Relaxed structures from a DFT study of Nb on In's site in InAs (F-43m)

They can include metastable forms, forms that only their symmetry keeps from distorting, and reference structures, such as a clean host or a free molecule. Many lattices were held, and may come from another functional.

A supercell with the defect (32 As, 31 In and 1 Nb atoms, charge +1, net moment 1 μB), relaxed in r2SCAN:
64
Lattice="0 12.2627 0 -12.2627 0 0 0 0 12.2627" pbc="T T T"
Nb 0 -0.001 0
In -3.069 3.065 0.016
In -6.131 6.13 -0.001
In -0.001 6.13 0
In -9.194 9.196 0.017
In -6.132 12.261 0
As -10.78 1.455 1.455
As -4.607 1.533 1.533
As -7.671 4.592 1.533
As -1.53 4.6 1.529
As -10.733 7.66 1.529
As -4.592 7.669 1.533
As -7.656 10.728 1.534
As -1.483 10.806 1.455
In -3.068 0.016 3.065
In -6.132 3.07 3.071
In -0.019 3.061 3.062
In -9.197 6.132 3.066
In -3.066 6.128 3.066
In -12.244 9.2 3.062
In -6.131 9.19 3.071
In -9.194 12.246 3.065
As -7.671 1.532 4.593
As -1.53 1.528 4.601
As -10.729 4.586 4.587
As -4.597 4.6 4.6
As -7.666 7.661 4.601
As -1.533 7.674 4.587
As -10.733 10.732 4.601
As -4.591 10.728 4.592
In -9.196 3.065 6.134
In -3.067 3.065 6.129
In -6.132 6.13 6.131
In 0 6.13 6.131
In -9.197 9.195 6.129
In -3.066 9.195 6.133
In -6.131 12.261 6.131
In 0 12.261 6.131
As -10.733 1.528 7.661
As -4.592 1.532 7.669
As -7.666 4.6 7.662
As -1.534 4.586 7.675
As -10.73 7.674 7.675
As -4.598 7.661 7.661
As -7.672 10.728 7.67
As -1.53 10.732 7.661
In -9.195 0.016 9.197
In -12.244 3.061 9.201
In -6.131 3.07 9.191
In -9.197 6.128 9.196
In -3.066 6.132 9.195
In -6.132 9.19 9.191
In -0.02 9.199 9.201
In -3.068 12.246 9.197
As -7.656 1.533 10.729
As -10.733 4.6 10.733
As -4.591 4.592 10.729
As -7.671 7.669 10.729
As -1.53 7.66 10.733
As -4.607 10.728 10.728
As -1.483 1.455 10.807
As -10.78 10.806 10.807
In -9.194 3.065 12.246
In -3.069 9.196 12.246

A supercell with the defect (108 As, 107 In and 1 Nb atoms, charge +1, net moment 1 μB), relaxed in r2SCAN:
216
Lattice="0 18.3941 0 -18.3941 0 0 0 0 18.3941" pbc="T T T"
In -12.251 0 0
In -6.142 0 0
Nb 0 0 0
In -9.197 3.068 0
In -3.068 3.067 0.018
In -6.127 6.126 0.004
In 0 6.143 0
In -15.326 9.197 0
In -9.197 9.197 0
In -3.068 9.197 0
In -12.267 12.269 0.004
In 0 12.251 0
In -15.326 15.328 0.018
In -9.197 15.327 0
As -16.913 1.453 1.454
As -10.726 1.533 1.534
As -4.609 1.532 1.533
As -13.803 4.587 1.533
As -7.666 4.599 1.534
As -1.53 4.605 1.53
As -16.86 7.667 1.533
As -10.735 7.661 1.531
As -4.597 7.662 1.533
As -13.797 10.731 1.533
As -7.659 10.733 1.531
As -1.534 10.727 1.533
As -16.864 13.789 1.53
As -10.728 13.795 1.534
As -4.592 13.807 1.533
As -13.785 16.861 1.533
As -7.668 16.861 1.534
As -1.482 16.94 1.454
In -9.197 0 3.068
In -3.068 0.018 3.066
In -12.258 3.065 3.064
In -6.136 3.072 3.072
In -0.021 3.06 3.06
In -15.328 6.132 3.06
In -9.199 6.134 3.067
In -3.068 6.135 3.072
In -12.264 9.197 3.066
In -6.13 9.198 3.066
In 0 9.197 3.066
In -15.326 12.259 3.072
In -9.195 12.26 3.067
In -3.066 12.262 3.06
In -18.373 15.334 3.06
In -12.257 15.322 3.072
In -6.136 15.33 3.064
In -15.326 18.376 3.066
As -13.803 1.533 4.587
As -7.666 1.534 4.599
As -1.53 1.53 4.605
As -16.857 4.579 4.579
As -10.732 4.599 4.599
As -4.599 4.6 4.6
As -13.799 7.662 4.597
As -7.664 7.666 4.598
As -1.53 7.664 4.599
As -16.864 10.73 4.599
As -10.73 10.728 4.598
As -4.595 10.732 4.597
As -13.795 13.794 4.6
As -7.663 13.795 4.599
As -1.538 13.815 4.579
As -16.864 16.864 4.605
As -10.728 16.86 4.599
As -4.592 16.861 4.587
In -6.127 0.005 6.125
In 0 0 6.143
In -15.328 3.06 6.132
In -9.199 3.067 6.134
In -3.068 3.072 6.135
In -12.264 6.132 6.132
In -6.133 6.134 6.134
In 0 6.121 6.121
In -15.33 9.197 6.132
In -9.197 9.197 6.132
In -3.064 9.198 6.132
In -12.261 12.26 6.134
In -6.13 12.262 6.132
In 0 12.274 6.121
In -15.326 15.322 6.135
In -9.195 15.327 6.134
In -3.066 15.334 6.132
In -12.267 18.39 6.125
As -16.86 1.533 7.667
As -10.735 1.53 7.661
As -4.597 1.533 7.663
As -13.799 4.597 7.663
As -7.664 4.598 7.666
As -1.53 4.598 7.664
As -16.865 7.658 7.658
As -10.731 7.664 7.664
As -4.597 7.665 7.665
As -13.798 10.729 7.665
As -7.663 10.73 7.664
As -1.529 10.736 7.658
As -16.864 13.795 7.664
As -10.73 13.796 7.666
As -4.595 13.797 7.663
As -13.797 16.861 7.663
As -7.659 16.863 7.661
As -1.534 16.861 7.667
In -15.326 0 9.197
In -9.197 0 9.197
In -3.068 0 9.197
In -12.264 3.066 9.196
In -6.13 3.066 9.197
In 0 3.066 9.197
In -15.33 6.133 9.196
In -9.197 6.133 9.197
In -3.064 6.133 9.197
In -12.263 9.197 9.197
In -6.131 9.197 9.197
In 0 9.197 9.197
In -15.33 12.262 9.197
In -9.197 12.262 9.197
In -3.064 12.262 9.196
In -12.264 15.329 9.197
In -6.13 15.329 9.196
In 0 15.328 9.197
As -13.797 1.533 10.732
As -7.659 1.53 10.733
As -1.534 1.533 10.727
As -16.864 4.598 10.731
As -10.73 4.598 10.729
As -4.595 4.597 10.732
As -13.798 7.665 10.729
As -7.663 7.664 10.73
As -1.529 7.658 10.736
As -16.865 10.736 10.736
As -10.731 10.73 10.73
As -4.597 10.729 10.729
As -13.799 13.797 10.732
As -7.664 13.796 10.729
As -1.53 13.795 10.731
As -16.86 16.861 10.727
As -10.735 16.863 10.733
As -4.597 16.861 10.732
In -12.267 0.005 12.268
In 0 0 12.251
In -15.326 3.072 12.259
In -9.195 3.067 12.26
In -3.066 3.06 12.262
In -12.261 6.134 12.26
In -6.13 6.132 12.262
In 0 6.121 12.273
In -15.33 9.198 12.261
In -9.197 9.197 12.261
In -3.064 9.197 12.261
In -12.264 12.262 12.262
In -6.133 12.26 12.26
In 0 12.274 12.273
In -15.328 15.334 12.262
In -9.199 15.327 12.26
In -3.068 15.322 12.259
In -6.127 18.39 12.268
As -16.864 1.53 13.789
As -10.728 1.534 13.795
As -4.592 1.533 13.808
As -13.795 4.6 13.794
As -7.663 4.599 13.795
As -1.538 4.579 13.815
As -16.864 7.664 13.796
As -10.73 7.666 13.796
As -4.595 7.662 13.797
As -13.799 10.732 13.797
As -7.664 10.728 13.796
As -1.53 10.73 13.796
As -16.857 13.815 13.815
As -10.732 13.795 13.795
As -4.599 13.794 13.794
As -13.803 16.861 13.808
As -7.666 16.86 13.795
As -1.53 16.864 13.789
In -15.326 0.018 15.328
In -9.197 0 15.326
In -18.373 3.06 15.334
In -12.257 3.072 15.322
In -6.136 3.065 15.33
In -15.326 6.135 15.322
In -9.195 6.134 15.327
In -3.066 6.132 15.334
In -12.264 9.198 15.328
In -6.13 9.197 15.328
In 0 9.197 15.328
In -15.328 12.262 15.334
In -9.199 12.26 15.327
In -3.068 12.259 15.322
In -12.258 15.33 15.33
In -6.136 15.322 15.322
In -0.021 15.334 15.334
In -3.068 18.376 15.328
As -13.785 1.532 16.862
As -7.668 1.533 16.861
As -1.482 1.453 16.941
As -16.864 4.605 16.865
As -10.728 4.599 16.86
As -4.592 4.587 16.862
As -13.797 7.662 16.861
As -7.659 7.661 16.864
As -1.534 7.667 16.861
As -16.86 10.727 16.861
As -10.735 10.733 16.864
As -4.597 10.731 16.861
As -13.803 13.807 16.862
As -7.666 13.795 16.86
As -1.53 13.789 16.865
As -16.913 16.94 16.941
As -10.726 16.861 16.861
As -4.609 16.861 16.862
In -15.326 3.067 18.376
In -12.267 6.126 18.389
In -6.127 12.269 18.389
In -3.068 15.328 18.376

A supercell with the defect (32 As, 31 In and 1 Nb atoms, charge +1, net moment 1 μB), relaxed in HSE06 with r2SCAN's correction to the forces for the k-mesh:
64
Lattice="0 12.2189 0 -12.2189 0 0 0 0 12.2189" pbc="T T T"
In -6.111 -0.001 0.001
Nb -0.001 0.001 -0.001
In -3.062 3.056 0.022
In -6.109 6.11 -0.001
In -0.001 6.108 0.001
In -9.161 9.161 0.023
As -10.731 1.455 1.453
As -4.592 1.529 1.529
As -7.642 4.578 1.526
As -1.525 4.586 1.524
As -10.694 7.633 1.525
As -4.575 7.643 1.527
As -7.627 10.691 1.529
As -1.485 10.766 1.453
In -3.061 0.018 3.056
In -0.023 3.049 3.052
In -6.112 3.06 3.062
In -9.163 6.109 3.056
In -3.057 6.108 3.056
In -12.198 9.169 3.05
In -6.109 9.157 3.062
In -9.16 12.197 3.059
As -7.643 1.529 4.577
As -1.524 1.524 4.585
As -10.69 4.57 4.569
As -4.579 4.585 4.584
As -7.638 7.635 4.585
As -1.526 7.65 4.568
As -10.694 10.694 4.586
As -4.575 10.692 4.576
In -6.109 -0.001 6.109
In -9.164 3.055 6.112
In -3.055 3.056 6.11
In -6.11 6.109 6.11
In 0.001 6.11 6.107
In -9.163 9.163 6.111
In -3.056 9.162 6.11
In -0.001 12.217 6.11
As -10.694 1.524 7.633
As -4.573 1.528 7.641
As -7.638 4.585 7.634
As -1.524 4.572 7.646
As -10.692 7.65 7.648
As -4.58 7.635 7.633
As -7.643 10.694 7.642
As -1.525 10.695 7.633
In -9.16 0.02 9.164
In -12.198 3.052 9.168
In -6.108 3.06 9.158
In -9.165 6.109 9.164
In -3.055 6.11 9.162
In -6.112 9.158 9.158
In -0.024 9.167 9.17
In -3.061 12.196 9.164
As -7.626 1.53 10.689
As -10.693 4.586 10.695
As -4.574 4.578 10.69
As -7.644 7.644 10.691
As -1.525 7.634 10.695
As -4.592 10.69 10.69
As -1.485 1.456 10.764
As -10.732 10.765 10.765
In -9.158 3.057 12.2
In -3.061 9.162 12.201

A supercell with the defect (32 As, 31 In and 1 Nb atoms, charge +1, net moment 1 μB), relaxed in PBEsol with r2SCAN's correction to the forces for the k-mesh:
64
Lattice="0 12.2452 0 -12.2452 0 0 0 0 12.2452" pbc="T T T"
In -6.123 0.001 -0.001
In -3.058 3.057 0.011
In -12.243 6.122 0.001
In -6.124 6.122 0
In -9.185 9.19 0.012
Nb 0.001 12.242 0.004
As -10.78 1.448 1.445
As -1.466 10.802 1.443
As -4.598 1.534 1.528
As -7.658 4.585 1.532
As -1.527 4.595 1.525
As -10.714 7.652 1.525
As -4.586 7.66 1.532
As -7.644 10.716 1.529
In -3.064 0.015 3.058
In -6.119 3.066 3.069
In -0.023 3.054 3.057
In -9.185 6.122 3.062
In -3.062 6.119 3.062
In -12.223 9.189 3.057
In -6.128 9.175 3.071
In -9.185 12.233 3.056
As -7.658 1.531 4.584
As -1.53 1.526 4.595
As -10.715 4.58 4.579
As -4.588 4.596 4.596
As -7.658 7.649 4.597
As -1.529 7.666 4.578
As -10.715 10.722 4.594
As -4.585 10.714 4.584
In -6.122 -0.001 6.123
In 0 0 6.123
In -9.183 3.061 6.123
In -3.062 3.06 6.123
In -6.122 6.123 6.124
In 0 6.122 6.123
In -9.186 9.184 6.123
In -3.061 9.183 6.125
As -10.716 1.528 7.648
As -7.656 4.597 7.649
As -1.527 10.721 7.65
As -4.586 1.532 7.661
As -1.529 4.58 7.666
As -10.716 7.666 7.666
As -4.587 7.651 7.65
As -7.659 10.714 7.66
In -9.187 0.012 9.187
In -12.226 3.053 9.192
In -6.128 3.067 9.178
In -9.185 6.121 9.184
In -3.062 6.122 9.185
In -6.12 9.177 9.179
In -0.024 9.188 9.192
In -3.058 12.234 9.189
As -7.647 1.531 10.714
As -10.715 4.596 10.718
As -4.587 4.585 10.714
As -1.529 7.649 10.721
As -7.66 7.661 10.713
As -4.598 10.717 10.713
As -1.463 1.444 10.801
As -10.781 10.801 10.797
In -9.185 3.058 12.233
In -3.065 9.186 12.231
